Sc$_2$AsP in #123 | DFT-LDA | G$_H$ 64.33 GPa | E$_{Hill}$ 160.0 GPa | Γ-point frequency of the computational cell's topmost phonon branch 305.1 cm-1 | ΔE$_{mix}$ vs. Fm$\bar{3}$m ScAs and Fm$\bar{3}$m ScP 11.20 meV/atom | Poisson's ratio (Voigt–Reuss–Hill average) 0.244 | longitudinal wave velocity of the polycrystalline aggregate 6.574 km/s
La$_4$P$_3$Se in #221 | DFT (PBEsol) | longitudinal wave velocity of the polycrystalline aggregate 5.023 km/s | isotropic aggregate V$_S$ 2.867 km/s | Debye temperature (elastic) 317.1 K
tetragonal YC$_2$ in #139, +0.75% shear strain between [001] and [100] | DFT (PBE) | electronic density of states near the Fermi level (within about 0.2 eV) 0.255 states/eV per atom | average Fermi velocity 9.332 10⁵ m/s
WRuSi in #216 | r2SCAN meta-GGA | average volume per atom 16.2 A^3/atom
Ti$_2$Mg in #194 | PET-OMat-S (machine-learned potential) | ΔH$_f$ 0.25 eV per atom
beta-MoB$_2$ in #166, +0.5% biaxial strain in the (0001) plane | DFT (PBE) | electronic density of states near the Fermi level (within about 0.2 eV) 0.310 states/eV per atom
β-AgI in #186 | DFT (PBEsol) (remark: without LO-TO splitting) | highest phonon wavenumber at q = 0 (without LO–TO splitting) 124 cm-1 [measured: AgI (P63mc): highest zone-centre phonon 112 cm⁻¹ (nanostructure, Raman scattering)]
TiAgAl in I4mm | DFT (PBEsol) | elastic constant C$_{13}$ 96.63 GPa | elastic constant C$_{33}$ 165.6 GPa | elastic constant C$_{44}$ 85.81 GPa | directionally averaged bare plasma frequency 3.746 eV | ω$_p$ (basal plane) 3.892 eV | c-axis unscreened plasma energy 3.433 eV
AlN, +1.2% biaxial strain in the (0001) plane | WC | strain energy 4.131 meV/atom | mean in-plane stress (negative in compression) 5.131 GPa
AlAg$_3$ in #221 | PET-OMAD-S (machine-learned potential) | compression modulus 106 GPa
rock-salt BaSe in Fm-3m, -1% biaxial strain in the (001) plane | PET-MAD-S 1.6 (machine-learned potential) | average volume per atom 35.9 A^3/atom [measured: unstrained BaSe (Fm-3m): volume 35.94 Å³/atom (diffraction)]
NiAgCu2 in P4/mmm | PET-OMat-S (machine-learned potential) | ΔH$_f$ 0.13 eV per atom